{"formula": "Be2PN3", "sg": "Cmc21", "measured": "a = 8.461, b = 4.878, c = 4.569 Å (powder X-ray diffraction, on the paper's own axes)", "xc": "r2SCAN", "unit-cell parameter a [Å]": 8.432, "unit-cell parameter b [Å]": 4.873, "c [Å]": 4.561, "mass density [g/cm3]": 3.225, "mean nearest-neighbor separation [Å]": 1.658}
{"formula": "Rh3W", "sg": "Pm-3m", "xc": "PET-OMat-S (machine-learned potential)", "lowest q = 0 optical phonon frequency ν_opt (minus sign if imaginary) [cm^-1]": 94.82}
{"formula": "Zn5S4Se", "sg": "I-4", "xc": "PBEsol", "calculated lowest direct bandgap [eV]": 1.896}
{"formula": "AuLiH2", "sg": "R-3m", "case": "uniaxially strained by -1% along [11-20]", "xc": "MACE-MPA-0 (machine-learned potential)", "remark": "without LO-TO splitting", "highest-frequency Γ mode without LO–TO splitting [cm^-1]": 1977}
{"formula": "LuSeF", "sg": "Cmcm", "xc": "HSE06", "calculated bandgap energy [eV]": 3.43}
{"formula": "Cd2Sc", "sg": "P6/mmm", "case": "fixed YCd2 cell", "xc": "PBEsol", "mean nearest-neighbor separation [Å]": 2.962, "⟨d⟩ from the Sc site to its 14 NNs [Å]": 3.310}
{"formula": "SnO2", "sg": "Pnma", "measured": "SnO2 (tetragonal, P42/mnm): band gap = 3.6 eV", "xc": "DD-PBE0", "calculated lowest direct bandgap [eV]": 4.136}
{"formula": "GeSi6C", "sg": "P3m1", "xc": "BEEF-vdW", "average volume per atom [Å^3/atom]": 18.2}
{"formula": "TaLu3O7", "sg": "C2221", "xc": "SevenNet-l3i5 (machine-learned potential)", "remark": "without LO-TO splitting", "highest-frequency Γ mode without LO–TO splitting [cm^-1]": 873}
{"formula": "TiIrCdAl", "sg": "F-43m", "xc": "rVV10", "Poisson's ratio (Hill)": 0.415}
{"formula": "Zn3SnSSe3", "sg": "P3m1", "xc": "WC", "calculated lowest direct bandgap [eV]": 0.824}
{"formula": "AlY3GeO8", "sg": "Cm", "xc": "r2SCAN+rVV10", "formation enthalpy [eV per atom]": -3.09}
{"formula": "zinc-blende BP", "sg": "F-43m", "case": "shear strain of +1.5% between the [110] and [001] directions", "xc": "PBEsol+D3(BJ)", "lowest q = 0 optical phonon frequency ν_opt (minus sign if imaginary) [cm^-1]": 821.1}
{"formula": "ordered Ga0.8Al0.2Sb", "sg": "Imm2", "xc": "PBEsol", "average volume per atom [Å^3/atom]": 28.7}
{"formula": "ordered CuIn0.5Ga0.5SeS", "sg": "Fmm2", "case": "uniaxially strained by -0.75% along [010]", "xc": "SevenNet-0 (machine-learned potential)", "remark": "without LO-TO splitting", "highest-frequency Γ mode without LO–TO splitting [cm^-1]": 282}
{"formula": "CoTi2", "sg": "I4/mmm", "xc": "N12", "lowest q = 0 optical phonon frequency ν_opt (minus sign if imaginary) [cm^-1]": 168.6}
{"formula": "TiMo4", "sg": "R-3m", "xc": "PBEsol", "average volume per atom [Å^3/atom]": 15.3}
{"formula": "ordered Ba1.5Sr0.5AuO2Cl", "sg": "Cm", "xc": "r2SCAN", "hole effective mass (harmonic mean over directions) [m₀]": 5.172}
{"formula": "AgCsI2", "sg": "P4/nmm", "xc": "PBEsol", "hole effective mass (harmonic mean over directions) [m₀]": 0.590, "c11 [GPa]": 20.40, "c12 [GPa]": 20.91, "c13 [GPa]": 6.76, "c33 [GPa]": 27.49}
{"formula": "InAl3Ga3P4Sb3", "sg": "Cm", "case": "+3% biaxial strain in the (001) plane", "xc": "r2SCAN", "lowest q = 0 optical phonon frequency ν_opt (minus sign if imaginary) [cm^-1]": 44.35}
{"formula": "Ca2ScIO6", "sg": "R3", "xc": "PBEsol", "effective mass of electrons [m₀]": 0.99}
{"formula": "SnNiSb", "sg": "R-3m", "xc": "r2SCAN", "average volume per atom [Å^3/atom]": 20.8}
{"formula": "ordered In0.4Ga0.4Al0.2As", "sg": "I-4m2", "xc": "r2SCAN", "calculated bandgap energy [eV]": 0.75}
{"formula": "ordered InSb0.5P0.5", "sg": "Cm", "xc": "r2SCAN", "mass density [g/cm3]": 5.252, "mean nearest-neighbor separation [Å]": 2.641, "unit-cell parameter a [Å]": 16.29, "unit-cell parameter b [Å]": 4.398, "c [Å]": 7.611, "conventional unit-cell parameter β [°]": 117.5}